First-principles data

TiSiO₄ [#22] | rigid-ion Morse (force field) (remark: without LO-TO splitting) | highest optical phonon frequency at Γ 1058 cm⁻¹
ilmenite NaSbO₃, (0001) biaxial strain, ε = +1% | LDA | average high-frequency dielectric constant 3.427 | n_avg (long-wavelength limit, mean over directions) 1.851 | birefringence (ne − no) -0.246 [expt.: unstrained NaSbO3 (R-3): refractive index = 1.75 (powder, commercial grade, about 95% pure), size of the birefringence = 0.21 (at 589 nm, optically negative, rotary compensator)]
TiV2NbO8 [Cmmm] | PET-OMat-S (machine-learned potential) | atomic volume 11.1 Å³/atom
Sc₄InN₅ [#71], (010) biaxial strain, ε = -0.8% | PET-OMat-S (machine-learned potential) | atomic volume 11.7 Å³/atom
Cd₄SbB₃O₁₀ [#8] | PBE+D3 | formation energy from the elements -1.69 eV atom⁻¹
Na3SbS4 [I-43m] | HSE06@PBE | calculated minimum direct energy gap 2.972 eV
Sb₂Br₂ClI₃, isolated sheet | MS2 | calculated band gap Eg 2.54 eV
Ag₄PdCoSn₂ [#6] | PBEsol | atomic volume 16.6 Å³/atom
Co4Hf4Ge7 [I4/mmm], +0.5% biaxial strain in the (001) plane | PET-OMat-S (machine-learned potential) | strain energy Es 0.812 meV/atom | mean biaxial stress (tension positive) 1.718 GPa
Al2NP [P3m1] | r²SCAN | minimum optical phonon frequency ω_min at the Γ point (imaginary modes negative) 160.5 cm⁻¹
K₃RbO₂ [#224], under 4 GPa pressure | PET-OMat-S (machine-learned potential) | atomic volume 21.2 Å³/atom
PtAuGe₂ [#58] | LDA (remark: doubtful: it includes the strain energy of another functional's geometry) | formation energy from the elements -0.20 eV atom⁻¹
Ti2NbN3 [P-3m1], +2.4% biaxial strain in the (0001) plane, other dimensions held | LDA | calculated band gap Eg 0.00 eV
W3TaSe5Te3 [Pm] | PET-MAD-S 1.6 (machine-learned potential) (remark: doubtful: it includes the strain energy of another functional's geometry) | formation energy from the elements -0.48 eV atom⁻¹
LiF [#225] | PBEsol | atomic volume 8.1 Å³/atom [expt.: volume = 8.17 Å³/atom (diffraction)]
rhombohedral BaTiO₃ [#160], uniaxial [0001] strain of -1.6% | GW (G0W0@LDA) | calculated minimum direct energy gap 4.106 eV [expt.: unstrained BaTiO3 (tetragonal, P4mm): smallest direct gap = 3.05 eV (single crystal, 298 K, from k^2 extrapolation, optical absorption edge)]
Cu3Au-type Ni₃Mn | revPBE | atomic volume 11.6 Å³/atom [expt.: volume = 11.60 Å³/atom (diffraction)]
MgCd₃S₂Se₂ [#156] | PBEsol | elastic constant C13 40.76 GPa | elastic constant C33 85.26 GPa | elastic constant C44 13.64 GPa | Poisson's ratio (Voigt–Reuss–Hill average) 0.370 | longitudinal wave velocity of the polycrystalline aggregate 4.048 km/s | transverse elastic wave velocity in the polycrystal 1.838 km/s
4H-SiC [#186], (0001) biaxial strain, ε = -2.4% | PBEsol | calculated minimum direct energy gap 3.118 eV [expt.: unstrained SiC (cubic, F-43m): smallest direct gap = 6.0 eV (300 K)]
CrMoN₂ [#123] | PET-OMat-S (machine-learned potential) | formation energy from the elements -0.26 eV atom⁻¹
Ge₁₁C [#156] | r²SCAN | atomic volume 21.1 Å³/atom
GaTaO₄ [#1] | HSE06@PBE | calculated minimum direct energy gap 5.888 eV
InGaAlP₃ [#8], uniaxial [010] strain of +1%, laterally clamped | PBE+D3(BJ) | calculated minimum direct energy gap 1.662 eV
rock-salt NbN | PBEsol | D_calc 8.504 g/cc | average distance from each atom to its closest neighbor 2.186 Å | cell length a 4.371 Å | ⟨d⟩ from the Nb site to its 6 NNs 2.186 Å [expt.: density = 8.4 g/cm³ (fcc, 298 K), a = 4.392 Å (NaCl type)]
Ca₅Si₃ [#140], lattice fixed to that of La₅Si₃ | PBEsol | average distance from each atom to its closest neighbor 2.941 Å | average distance from the Ca site to its first coordination shell 3.292 Å
Ni3Tl2S2 [R-3m] | PBEsol | cell length a 5.419 Å | unit-cell edge length c 13.70 Å | D_calc 9.278 g/cc | average distance from each atom to its closest neighbor 2.318 Å | minimum first-shell distance around Tl 2.709 Å | d_max from Tl to its first coordination shell 2.768 Å
HfTiN₂ [#164], lattice fixed to that of HfMoN₂ | revPBE | calculated band gap Eg 0.00 eV
Ir₂Pt₃PdSi₃ [#38] | MACE-MPA-0 (machine-learned potential) | minimum optical phonon frequency ω_min at the Γ point (imaginary modes negative) 37.33 cm⁻¹
WMoN2 [P-3m1], +2% biaxial strain in the (11-20) plane | SevenNet-0 (machine-learned potential) | strain energy Es 15.96 meV/atom | mean biaxial stress (tension positive) 12.40 GPa
HfVSe₄ [#10] | LDA | magnetic moment 0.17 Bohr magnetons per atom
SnSi₃ [#115] | PBEsol | G_VRH 46.34 GPa | aggregate Young's modulus Y (VRH) 114.0 GPa | elastic constant C11 139.4 GPa | elastic constant C12 24.92 GPa | elastic constant C13 47.04 GPa | elastic constant C33 117.5 GPa
Ba3HfSn2O9 [Cmmm] | r²SCAN | D_calc 7.557 g/cc | average distance from each atom to its closest neighbor 2.238 Å | cell length a 5.854 Å | cell parameter along the b axis 17.56 Å | unit-cell edge length c 4.155 Å | ⟨d⟩ from the Sn site to its 6 NNs 2.072 Å